First-principles data

Cd4HgO5 [I4/m] by SCAN+rVV10 => theoretical band gap 0.00 eV
Ruddlesden-Popper FeSr₂O₄, two-up, two-down spin sequence by GGA-PBEsol => mean distance to the nearest neighbour 2.071 Å
platinum palladium germanide (PtPdGe₂) [Pmn2₁, no. 31] by HSE06 hybrid DFT => volume 16.1 Å³/atom
zirconium titanium cobalt germanide (Zr₃TiCo₄Ge₄) [Pm, no. 6], uniaxial [100] strain of +0.8% by PBEsol+DMFT => largest lasting moment of a d shell in the paramagnet 0.218 μB, largest instantaneous moment of a d shell 1.618 μB, mass enhancement of the quasiparticles 1.298
Be₃CdS₃Se [Pmm2, no. 25] by r2SCAN meta-GGA => shear modulus (Hill average) 43.65 GPa, Young's modulus (Hill average) 111.3 GPa, Poisson's ratio (Hill average) 0.275, longitudinal speed of sound in a polycrystal 6.148 km/s, transverse speed of sound in a polycrystal 3.423 km/s
magnesium palladium phosphide (Mg₂Pd₅P₂) [P4/mmm, no. 123] by vdW-DF3-opt2 => density of states within about 0.2 eV of the Fermi level 0.220 states/eV per atom
Cr-Ru-Ga compound Cr₂Ru₃Ga [P4/mmm, no. 123] by GGA-PBEsol (remark: without LO-TO splitting) => highest zone-center phonon frequency 291 cm-1
NaCs₂SbO₄ [I-4, no. 82] by r2SCAN meta-GGA => theoretical smallest direct gap 3.441 eV
NiAs-type PdTe by GGA-PBEsol => theoretical band gap 0.00 eV; vs experiment: band gap 0 eV (a metal, no gap)
C₆Cl₆ [P2₁/c, no. 14] by rVV10 => mean electron effective mass 0.73 m_e
Ba3MnSb2O6 [P-3m1] by GGA-PBEsol => density of states within about 0.4 eV of the Fermi level 0.195 states/eV per atom, spin polarisation near the Fermi level 19.33 %, largest spin moment on one atom 4.026 μB
chromium iridium telluride (CrIr₂Te₄) [C2/m, no. 12] by r2SCAN meta-GGA => density of states within about 0.2 eV of the Fermi level 0.321 states/eV per atom, spin polarisation near the Fermi level 83.52 %, largest spin moment on one atom 3.333 μB
ZnMg₂GeO₄ [C2/m, no. 12] by GGA-PBEsol => longitudinal speed of sound in a polycrystal 7.002 km/s, transverse speed of sound in a polycrystal 3.742 km/s, elastic Debye temperature 569.6 K
Pd-Au-Ag-Sn compound Pd₂AuAgSn₄ [P-3m1, no. 164] by GGA-PBEsol => formation energy -0.34 eV/atom
IrAgNi2Al4 [R-3m] by HISS+SOC => theoretical band gap 0.00 eV
HfMnIrRh [F-43m] by SOGGA11 => net magnetic moment 1.20 μB/atom